Computed values

Crystal & Space group & Case & expt. & Functional & Result \\
\hline
TiCoGe & P$\bar{6}$2m, no. 189 & +3.6% biaxial strain in the (0001) plane & - & DFT (PBEsol) & atomic volume 14 Å3/atom \\
ScAl$_5$N$_6$ & P$\bar{4}$m2, no. 115 & -1.6% biaxial strain in the (110) plane & - & r2SCAN meta-GGA & lowest optical-branch frequency at the BZ center (negative for an imaginary mode) 124.1 cm^-1; lattice thermal conductivity (κ$_{xx}$ + κ$_{yy}$ + κ$_{zz}$)/3 at 300 K 115.9 W m⁻¹ K⁻¹; basal-plane (⊥ c) lattice thermal conductivity at T = 300 K 149.0 W m⁻¹ K⁻¹; κ$_L$,c(300 K) 49.61 W m⁻¹ K⁻¹; isotropic average of the lattice thermal conductivity tensor at 300 K in the absence of isotopic disorder 116.0 W m⁻¹ K⁻¹ \\
distrontium cuprate (Sr$_2$CuO$_3$) & Immm, no. 71 & +2.4% biaxial strain in the (001) plane, other dimensions held & unstrained Sr2CuO3 (Immm): optical gap 1.5 eV (roughly, the absorption edge, at an unstated temperature) & DFT (PBEsol) & theoretical energy gap 0.0 eV \\
AuAsTe$_4$ & C2/m, no. 12 & at 1.5 GPa & - & optB88-vdW & electronic density of states near the Fermi level (within about 0.2 eV) 0.503 states/eV per atom \\